First-principles data

Calculations on Ge$_{2}$InSbTe$_{5}$ [P3m1] (under uniaxial strain of -0.8% in the [1$\bar{1}$00] direction) with r2SCAN+rVV10 yield a volume of 29.6 Å³ per atom.
With PBE, we obtain for L12 Fe$_{3}$Ni (under biaxial strain of -3.6% in the (111) plane, other dimensions fixed) a density of states within about 0.2 eV of the Fermi level of 1.470 states/eV per atom, a spin polarisation near the Fermi level of 33.55 % and a largest spin moment on one atom of 1.503 μB.
With PBE+D3(BJ), we obtain for γ-InSe [R3m] (-1.6% uniaxial strain along [11-20]) a lattice constant a of 4.035 Å, a lattice constant c of 25.01 Å, a density of 5.533 g/cm³, a mean distance to the nearest neighbour of 2.653 Å, a shortest distance from In to its first shell of neighbours of 2.653 Å and a longest distance from In to its first shell of neighbours of 2.792 Å. As measured, unstrained InSe (rhombohedral, R3m) has a density of 5.59 g/cm³. As measured, unstrained InSe (γ, R3m) has a = 4.002, c = 24.961 Å (single crystal).
Calculations on NiPdSi [F-43m] (on the lattice of PtPdSi) with WC yield a density of states within about 0.2 eV of the Fermi level of 0.724 states/eV per atom, a mean Fermi velocity of 4.545 10⁵ m/s and a largest spin moment on one atom of 0.000 μB.
Calculations on Ge3Sn [P-4m2] (+2% biaxial strain in the (100) plane) with MACE-MPA-0 (machine-learned potential) yield a volume of 26.7 Å³ per atom.
With rev-vdW-DF2, we obtain for SnSi$_{5}$Ge$_{6}$ [Cm] (uniaxial strain ∥ [010]: +1%, transverse dimensions constant) a calculated band gap of 0.37 eV.
With LDA, we obtain for Sn5Si7 [Cm] a density of states within about 0.4 eV of the Fermi level of 0.093 states/eV per atom.
With HSE06, we obtain for a two-dimensional crystal of Pb$_{2}$Sn$_{2}$I$_{7}$Br (+1% equibiaxial in-plane strain) (remark: doubtful) an ionization potential of 6.72 eV.
Calculations on cadmium metagermanate ilmenite with r²SCAN yield a calculated band gap of 2.23 eV.
With PBE0@PBE, we obtain for ordered Cd$_{0.25}$Zn$_{0.75}$O [Cm] a calculated band gap of 2.68 eV. Experiment gives Cd0.25Zn0.75O (alloy, P63mc) a band gap of 2.46 eV (film, near-band-edge luminescence).
With PBEsol, we obtain for Zn2GeSiN4 [Pc] (+1% uniaxial strain along [001]) a volume of 10.8 Å³ per atom.
With PBE, we obtain for rutile titania (under uniaxial strain of -1% in the [100] direction) an energy relative to the unstrained cell of 0.478 meV/atom and a uniaxial stress, positive in tension of -1.387 GPa.
Calculations on NbPtS$_{2}$Se$_{2}$ [C2/m] with r2SCAN+rVV10 yield a density of states within about 0.2 eV of the Fermi level of 0.567 states/eV per atom.
Calculations on ordered Sn$_{0.75}$Si$_{0.25}$O$_{2}$ [Cmmm] with PBE yield a lattice constant a of 6.607 Å, a lattice constant b of 6.622 Å, a lattice constant c of 6.229 Å, a density of 6.242 g/cm³, a mean distance to the nearest neighbour of 1.928 Å and a shortest distance from O to its first shell of neighbours of 1.835 Å.
Calculations on Ge$_{6}$SeTe$_{5}$ [Cm] (under biaxial strain of +2% in the (001) plane) with GW (G0W0@PBE) yield a calculated band gap of 0.44 eV.
With PBE+D3(BJ), we obtain for Cs$_{2}$RbI$_{3}$ [I4/mmm] (under uniaxial strain of -1.5% in the [001] direction) an energy relative to the unstrained cell of 1.098 meV/atom and a uniaxial stress, positive in tension of -0.438 GPa.
Calculations on CuCo4AlSe8 [F-43m] (-1% uniaxial strain along [111]) with PBE yield a lattice constant a of 10.12 Å, a density of 6.135 g/cm³, a mean distance to the nearest neighbour of 2.391 Å, a shortest distance from Co to its first shell of neighbours of 2.360 Å, a longest distance from Co to its first shell of neighbours of 2.436 Å and a mean transverse strain of 0.277 %.
With PET-OMAD-S+D3(BJ) (machine-learned potential), we obtain for PbCdI4 [P3m1] (+1.2% biaxial strain in the (0001) plane) a lowest optical phonon at the zone centre (negative if imaginary) of 20.62 cm⁻¹.
With SevenNet-l3i5 (machine-learned potential), we obtain for PbHgS$_{2}$ [R$\bar{3}$m] a volume of 24.3 Å³ per atom.
Calculations on cristobalite-type AlPO4 [I-4] with PBE yield a lattice constant a of 5.092 Å, a lattice constant c of 7.456 Å, a density of 2.095 g/cm³ and a mean distance to the nearest neighbour of 1.573 Å. In experiments on AlPO4 (phase not stated), the density is 2.59 g/cm³ (298 K, hexagonal).
With GW (G0W0@PBEsol), we obtain for Hf$_{2}$SiGeO$_{8}$ [P2/m] a calculated band gap of 3.65 eV.
Calculations on Ga4NPSb2 [R3m] (at 1 GPa) with PBEsol yield a lattice constant a of 3.906 Å, a lattice constant c of 39.11 Å, a density of 5.468 g/cm³, a mean distance to the nearest neighbour of 2.298 Å and a mean distance from the Ga site to its first shell of neighbours of 2.410 Å.
With PBEsol, we obtain for bismuth antimonate [P2$_{1}$/c] (under biaxial strain of -3% in the (001) plane) a longest distance from O to its first shell of neighbours of 2.038 Å and a strain normal to the (001) plane of 4.026 %.
With PBE+U, we obtain for NaLuMn$_{6}$O$_{8}$ [R3] a largest spin moment on one atom of 4.540 μB.